Simulation summary

Within GGA-PBE, TiZrFeSrO6 (space group No. 216) is found to have a volume per atom of 12.9 Å³ per atom.
the Zn-Ti-Ir compound ZnTiIr2 (space group No. 225) was studied in GGA-PBE, where its volume per atom equals 14.4 Å³ per atom.
GaSBr (space group Pmmn) was studied in PBE+D3(BJ), where its volume per atom equals 22.9 Å³ per atom.
Gd2Ru3Tl9 (space group Cmcm) was studied in PBE+U, where its volume per atom equals 23.6 Å³ per atom.
α-magnesium (-3.6% biaxial strain in the (11-20) plane) was studied in MACE-MPA-0 (machine-learned potential), where its volume per atom equals 22.1 Å³ per atom. Experiment gives unstrained Mg (P63/mmc) a volume of 23.24 Å³/atom (diffraction).
InN (space group P-6m2) was studied in LDA, where its volume per atom equals 13.0 Å³ per atom. When InN (P63mc) is measured, the volume is 15.39 Å³/atom (diffraction).
Within GGA-PBE, the Pt-In-Sn compound Pt3In3Sn2 (space group No. 25) (-0.5% biaxial strain in the (100) plane) (remark: doubtful: the k-mesh, or the interpolation on it, may be too coarse) is found to have a volume per atom of 23.0 Å³ per atom.
the Pt-Cu compound PtCu (space group No. 166) was studied in MACE-MPA-0 (machine-learned potential), where its volume per atom equals 14.1 Å³ per atom.